Simulation summary

## SnSi2O6 (C222)
SCAN results
remark: doubtful
hole mass (harmonic mean over directions): 1.970 m_e

## tetragonal lanthanum oxyfluoride, -2.4% strain applied along the [110] axis
PBEsol results
energy relative to the unstrained cell: 5.544 meV/atom
uniaxial stress, positive in tension: -4.468 GPa

## K2CoTiO4 (Pmm2)
PBE results
remark: doubtful
net magnetic moment: 0.0 μB per atom

## Li3NbS4 (P-43m)
r²SCAN results
volume: 28 Å³ per atom

## AgSeVO5 (Pbcm), +1.5% equibiaxial strain in (100)
PBEsol results
longest distance from V to its first shell of neighbours: 2.016 Å
strain normal to the (100) plane: -2.071 %

## Al2SiO5 (Pnma), keeping the Ga2SiO5 lattice
rSCAN results
mean electron effective mass: 0.40 electron masses

## MoCr3O8 (P2/m), -0.8% uniaxial strain along [001]
LAK results
density of states within about 0.4 eV of the Fermi level: 0.270 states/eV per atom
spin polarisation near the Fermi level: 79.28 %
largest spin moment on one atom: 2.560 μB

## SrCoB3O7 (Cmme)
r²SCAN results
largest spin moment on one atom: 3.050 μB

## titanium monosilicide (Cmmm), at a pressure of 5 GPa
PBEsol results
lattice constant a: 3.598 Å
lattice constant b: 4.032 Å
lattice constant c: 3.761 Å
density: 4.623 g/cm³
mean distance to the nearest neighbour: 2.602 Å
shortest distance from Si to its first shell of neighbours: 2.602 Å
measured: TiSi (FeB type, Pnma) at ambient pressure: density = 4.34 g/cm³

## Fe6GaSn (P4/mmm), at a pressure of 10 GPa
r²SCAN results
net magnetic moment: 1.8 μB per atom

## α-tin monoxide (P4/nmm), +3% equibiaxial strain in (001)
LDA results
energy relative to the unstrained cell: 15.31 meV/atom
mean in-plane stress, positive in tension: 4.774 GPa

## H2TaNbO6 (R32)
PBE results
mean electron effective mass: 0.55 electron masses

## Cu2ScAlO4 (P-3m1)
RPBE results
mean electron effective mass: 0.57 electron masses

## WMoS4 (P-6m2), -2% biaxial strain in the (0001) plane
LDA results
calculated band gap: 0.8 eV
measured: unstrained WMoS4 (alloy, P63/mmc): band gap = 1.4 eV (photoluminescence at ambient conditions)

## zinc metasilicate (Ibam), +2.4% strain applied along the [001] axis
PBE results
volume: 14 Å³ per atom
measured: unstrained ZnSiO3 (C2/c): volume = 11.05 Å³/atom (diffraction)

## ZnSnO3 (R3c), -2.4% biaxial strain in the (0001) plane
PBE results
strain normal to the (0001) plane: 2.275 %

## rock-salt NaCl (Fm-3m), at 4 GPa
GW (G0W0@PBE) results
calculated smallest direct gap: 8.580 eV
measured: NaCl (Fm-3m) at ambient pressure: optical gap = 7.9 eV (lowest absorption peak)

## Ta2CrN3 (P-62m), at a pressure of 6 GPa
LAK results
density of states within about 0.2 eV of the Fermi level: 0.225 states/eV per atom
spin polarisation near the Fermi level: 54.96 %
largest spin moment on one atom: 2.159 μB

## cubic Ag2O (Pn-3m)
PBEsol results
density: 7.394 g/cm³
mean distance to the nearest neighbour: 2.037 Å
lattice constant a: 4.704 Å
mean distance from the Ag site to its 2 nearest neighbours: 2.037 Å
measured: density = 7.143 g/cm³, a = 4.74 Å (C3 (cuprite type), diffraction)

## C14 TiMn2, +2.4% equibiaxial strain in (0001)
r²SCAN results
volume: 16 Å³ per atom
measured: unstrained TiMn2 (P63/mmc): volume = 13.38 Å³/atom (diffraction)

## MnFeNi6 (P4/mmm)
MACE-MPA-0 (machine-learned potential) results
volume: 11 Å³ per atom

## hafnium silicate (C2/m)
PBE results
mean distance from the Si site to its 6 nearest neighbours: 1.824 Å

## Sb8Te3Se9 (Pm)
PET-OMat-S+D3(BJ) (machine-learned potential) results
formation energy: -0.2 eV per atom

## moissanite-6H (silicon carbide), initially P63mc, polymorph 2
PBEsol results
calculated smallest direct gap: 3.018 eV
measured: SiC (3C, F-43m): smallest direct gap = 6.0 eV (298 K)

## WMo2Si6 (C222), -4.5% strain applied along the [010] axis
PBEsol results
lattice constant a: 4.600 Å
lattice constant b: 7.569 Å
lattice constant c: 6.666 Å
density: 7.789 g/cm³
mean distance to the nearest neighbour: 2.513 Å
shortest distance from Mo to its first shell of neighbours: 2.516 Å

## Au2AgSn (P-6m2)
SevenNet-l3i5 (machine-learned potential) results
lowest optical phonon at the zone centre (negative if imaginary): 34.26 cm⁻¹

## CsCrP2Te7 (C2)
PBE results
lattice constant a: 10.21 Å
lattice constant b: 11.17 Å
lattice constant c: 7.791 Å
density: 4.280 g/cm³
mean distance to the nearest neighbour: 2.666 Å
β of the conventional cell: 95.27 °

## Mg2SnGeO6 (Cm), -1.5% biaxial strain in the (100) plane
PBEsol results
calculated band gap: 0.4 eV

## zinc-blende gallium arsenide (F-43m)
HSE06@PBE results
calculated band gap: 1.2 eV
measured: band gap = 1.4 eV (zincblende)

## Pb2SnHfO6 (P4mm)
SevenNet-l3i5 (machine-learned potential) results
volume: 14 Å³ per atom

## V2TaTiC4 (P2/c), -0.75% equibiaxial strain in (100)
GFN1-xTB (tight binding) results
remark: doubtful: it relaxed to a cell whose proportions differ from the given one's by over 8%
volume: 8 Å³ per atom

## SbNbP2Cl2 (P-6m2)
r²SCAN results
calculated band gap: 0.0 eV